compound; symmetry; case; method; remark; result; measured
PtAg3; #194; started as P63/mmc; DFT-HSE06; -; "density of states within about 0.2 eV of the Fermi level 0.247 states/eV per atom; energy relative to the I4/mmm structure 133.4 meV/atom"; -
Ga2Se3; #169; -; DFT-HSE06; -; volume 25.5 Å³ per atom; Ga2Se3 (Cc): volume 24.56 Å³/atom (diffraction)
Ag3Cl5; #12; -; vdW-DF2; -; formation energy -0.63 eV per atom; -
CuAl2O4 spinel; -; at 3 GPa; DFT-r2SCAN; -; "density of states within about 0.4 eV of the Fermi level 0.422 states/eV per atom; spin polarisation near the Fermi level -96.61 %; largest spin moment on one atom 0.668 μB"; -
Mg8SSe7; #156; -3% biaxial strain in the (0001) plane; evGW0@r2SCAN; -; calculated band gap 4.44 eV; -
TiNb3S8; #164; -1% biaxial strain in the (0001) plane; optB88-vdW; -; density of states within about 0.4 eV of the Fermi level 0.502 states/eV per atom; -
NaLaTi2O6; #123; -1% biaxial strain in the (100) plane; DFT-r2SCAN; doubtful; mean electron effective mass 0.65 electron masses; -
NbNiPt; #28; -; DFT-r2SCAN; -; "density 13.07 g/cm³; mean distance to the nearest neighbour 2.527 Å; lattice constant a 5.074 Å; lattice constant b 7.010 Å; lattice constant c 4.954 Å; mean distance from the Pt site to its 6 nearest neighbours 2.557 Å"; -
Zr3PdNi3P4; #6; on the lattice of Zr3PdNi3As4; DFT-r2SCAN; -; "mean distance to the nearest neighbour 2.467 Å; mean distance from the P site to its first shell of neighbours 2.594 Å"; -
Fe2InS2; #139; -; DFT-HSE06; doubtful: it includes the strain energy of another functional's geometry; formation energy 0.24 eV per atom; -
Ta2WSiC4; #156; -; MS-PBEl; -; density of states within about 0.2 eV of the Fermi level 0.468 states/eV per atom; -
Mg4IrPtAl2; P-6m2; -; SCAN+rVV10; -; calculated band gap 0.00 eV; -
Ta9Ir; C2/m; -2% uniaxial strain along [010]; N12; -; density of states within about 0.2 eV of the Fermi level 0.926 states/eV per atom; -
AgCu5P; #123; +1.2% biaxial strain in the (100) plane; DFT-r2SCAN; -; "lattice constant c 6.286 Å; density 8.114 g/cm³; mean distance to the nearest neighbour 2.418 Å; shortest distance from Ag to its first shell of neighbours 2.654 Å; longest distance from Ag to its first shell of neighbours 2.727 Å; strain normal to the (100) plane -1.450 %"; -
RuAl3; #194; -2% biaxial strain in the (11-20) plane; DFT-r2SCAN; -; "lattice constant a 4.156 Å; lattice constant c 7.789 Å; density 5.107 g/cm³; mean distance to the nearest neighbour 2.479 Å; shortest distance from Ru to its first shell of neighbours 2.398 Å; longest distance from Ru to its first shell of neighbours 2.788 Å"; -
Sb3Te4; P63/m; -; DFT-HSE06; -; formation energy 0.07 eV per atom; -
CaY2O4; #227; -; DFT-r2SCAN; -; "Poisson's ratio (Hill average) 0.319; longitudinal speed of sound in a polycrystal 6.638 km/s; transverse speed of sound in a polycrystal 3.421 km/s; elastic Debye temperature 454.5 K"; -
Fe2CoGe; F-43m; -2% biaxial strain in the (110) plane; MS-B86bl; -; net magnetic moment 1.26 μB per atom; unstrained Fe2CoGe (F-43m): saturation moment per atom 1.25 μB (polycrystal, 5 K, SQUID magnetometry at 5 T)
BaB2O3F2; #157; -; LDA (VWN); -; calculated band gap 7.11 eV; -
Ta2W3; #166; -; EAM (force field); -; volume 16.6 Å³ per atom; -
Sb2O3; #11; at 8 GPa; r2SCAN+D3(BJ); -; mean electron effective mass 0.55 electron masses; -
Pb2NbIrO6; #225; -; BLYP; -; formation energy -1.64 eV per atom; -
Hg7S2Te5; R3m; at 2 GPa; PET-OMAD-S (machine-learned potential); -; volume 30.6 Å³ per atom; -
BeZn2Se2Te; #156; -; SCAN; doubtful: it includes the strain energy of another functional's geometry; formation energy -0.67 eV per atom; -